With HSE, we obtain for ordered AlP0.5As0.5 (space group P-4m2) a calculated E_g^dir of 2.247 eV.
With HSE, we obtain for Be3ZnO4 (space group Amm2) (+1.2% shear strain between [001] and [010]) a calculated band gap of 5.53 eV.
With LAK, we obtain for LaYAl2O6 (space group R32) (-0.5% biaxial strain in the (0001) plane) a volume of 10.7 Å³ per atom.
Calculations on K2PbSnCl6 (space group P4/mmm) with GGA-PBE yield an electron band mass of 0.24 m_e.
Calculations on Sr2HfSnO6 (space group C2/m) with HSE yield a calculated E_g^dir of 5.945 eV.
Calculations on Ge2Sc2Te5 (space group P-3m1) with rVV10 yield an electron band mass of 0.52 m_e.
Calculations on Ga3PAs2 (space group P3m1) (+0.75% biaxial strain in the (0001) plane) with GFN1-xTB (tight binding) yield a lowest zone-centre optic mode frequency (negative when imaginary) of 46.98 1/cm.
With GGA-PBEsol, we obtain for Ni5Mg4Ga (space group P4/m) (remark: doubtful: it includes the strain energy of another functional's geometry) a ΔE_f of -0.19 eV per atom.
Calculations on KTi2CP (space group P4mm) (-2.25% biaxial strain in the (110) plane) with GGA-PBEsol yield a volume of 20.7 Å³ per atom.
In experiments on TaC (Fm-3m), the volume is 11.04 Å³/atom (diffraction). Calculations on TaC (space group F-43m) with LDA yield a volume of 13.6 Å³ per atom.
With GGA-PBE, we obtain for Fe3Pt3PdNi5 (space group Pm) (+1.5% uniaxial strain along [100], other dimensions held) a mean nearest-neighbour distance of 2.551 Å, a shortest Fe–X distance (X in the first shell) of 2.487 Å and a distance from Fe to its farthest first-shell neighbor of 2.867 Å.
Calculations on TlGa2As3 (space group I-4m2) with GGA-PBE yield a ΔE_f of -0.17 eV per atom.
Measurements on SiC (4H, P63mc) find a band gap of 3.2 eV (298 K). Calculations on SiC (space group P63mc) with HSE06@PBE yield a calculated band gap of 2.91 eV.
With non-SCC DFTB (tight binding), we obtain for moganite (SiO2) (+2% uniaxial strain along [001]) a strain-induced change in total energy of 0.769 meV per atom and an applied uniaxial stress (σ > 0 for tension) of 0.978 GPa.
Calculations on Sc2Cd3SnO8 (space group Cm) (+3% uniaxial strain along [001]) with GGA-PBEsol yield a volume of 14.0 Å³ per atom.
Calculations on VWC (space group Pmn2_1) (-0.8% uniaxial strain along [100]) with GGA-PBE yield a N(E) within ~0.2 eV of E_F of 0.538 states/eV per atom, a strain-induced change in total energy of 0.972 meV per atom and an applied uniaxial stress (σ > 0 for tension) of -3.095 GPa.
With r²SCAN+rVV10, we obtain for Sc3Ga3AlN7 (space group Cm) a calculated band gap of 1.55 eV.
Calculations on ZrTi2NbSi8 (space group Amm2) with GGA-PBEsol yield a ΔE_f of -0.65 eV per atom.
Calculations on LiMgGa2Ge2 (space group P3m1) with MACE-MPA-0 (machine-learned potential) yield a single-crystal elastic constant C11 of 44.11 GPa, a single-crystal elastic constant C12 of 59.15 GPa, a single-crystal elastic constant C13 of 30.60 GPa, a single-crystal elastic constant C33 of 60.97 GPa and a single-crystal elastic constant C44 of 16.27 GPa.
With r²SCAN, we obtain for TiAl (space group P-6m2) (+1.6% biaxial strain in the (11-20) plane, other dimensions held) (remark: without LO-TO splitting) a highest phonon wavenumber at q = 0 (without LO–TO splitting) of 330 1/cm.
With GGA-PBE, we obtain for Li2SrTa2Te7 (space group I4/mmm) a volume of 29.1 Å³ per atom.
Calculations on ordered Mg0.8Zn0.2O (space group I4/m) with r²SCAN yield an electron band mass of 0.35 m_e.
Calculations on GdFe4Ge2 (space group Pnnm) with PBE+U yield a unit cell dimension a of 6.662 Å, a lattice constant b of 7.729 Å and a lattice constant c of 4.092 Å.
Experimentally, PbZrO3 (Pbam) has a volume of 14.27 Å³/atom (100 K, diffraction). Calculations on cubic PbZrO3 (started as Pm-3m) with SevenNet-0 (machine-learned potential) yield a volume of 14.9 Å³ per atom.